| crystal | space group | system | observed | functional | remark | result |
|---|---|---|---|---|---|---|
| Sc3InN4 | C2/m | - | - | r2SCAN meta-GGA | - | atomic volume 11.7 A^3/atom |
| ordered InTe₀.₅S₀.₅ | Fmmm | - | - | GGA-PBEsol | - | atomic volume 27.8 A^3/atom |
| CoVS2Br2 | - | sheet, +2.25% biaxial strain in its plane | - | RPBE | - | maximum spin magnetic moment on a single atom 1.642 μ_B |
| ordered Ba₀.₅Ca₀.₅CuO₂ | Amm2 | - | - | GGA-PBE | - | density of states N(E) averaged over approximately EF ± 0.2 eV 0.191 states/eV per atom |
| Ni2 Ru1 Si6 | P-3m1 | - | - | GGA-PBE | - | atomic volume 14.1 A^3/atom |
| Ge2SiN4 | Cc | -1% uniaxial strain along [010] | - | r2SCAN meta-GGA | - | d_max from N to its first coordination shell 1.873 Å |
| Mn1 Pt1 Te2 | Imm2 | - | - | GGA-PBEsol | - | d_max from Mn to its first coordination shell 2.820 Å |
| Nb1 Re1 S8 Ti2 | P3m1 | - | - | PBE+D3(BJ) | - | atomic volume 18.1 A^3/atom |
| Co1 Ni1 Si4 | P4/mmm | -1% (001) biaxial strain | - | GFN1-xTB (tight binding) | - | atomic volume 14.1 A^3/atom |
| Mn1 O6 Pb2 Ti1 | P4/mmm | +2% biaxial strain in (001), no Poisson relaxation | - | GGA-PBE | doubtful | density of states N(E) averaged over approximately EF ± 0.2 eV 0.194 states/eV per atom; electron spin polarization in an energy window around EF 88.92 % |
| cubic SnTiO3 | Pm-3m | - | SnTiO3 (R-3): band gap = 1.82 eV (powder, diffuse reflectance) | B3LYP | - | theoretical bandgap energy 2.39 eV |
| ordered Si₀.₅Sn₀.₅ | R-3m | +2% (11-20) biaxial strain | - | GGA-PBE | - | energy difference ΔE with respect to the unstrained lattice 8.157 meV atom⁻¹; average in-plane stress (σxx + σyy)/2 (tensile > 0) 2.233 GPa |
| wurtzite MgTe | P6₃mc | - | band gap = 3.49 eV (β, wurtzite, direct) | GW (G₀W₀@PBE) | - | theoretical bandgap energy 3.71 eV |
| Cd2Zn3Se4Te | Imm2 | +3% biaxial strain in the (001) plane | - | r2SCAN+D4 | - | directional harmonic mean hole mass ⟨1/mh*⟩⁻¹ 0.292 m_0; energy difference ΔE with respect to the unstrained lattice 8.382 meV atom⁻¹; average in-plane stress (σxx + σyy)/2 (tensile > 0) 1.662 GPa |
| ordered Ge₀.₄Si₀.₆ | Imm2 | - | - | optB88-vdW | - | atomic volume 21.8 A^3/atom |
| Mn6 Sc1 Sn6 | P6/mmm | spin-polarized, FM | - | LDA (VWN) | - | theoretical bandgap energy 0.00 eV |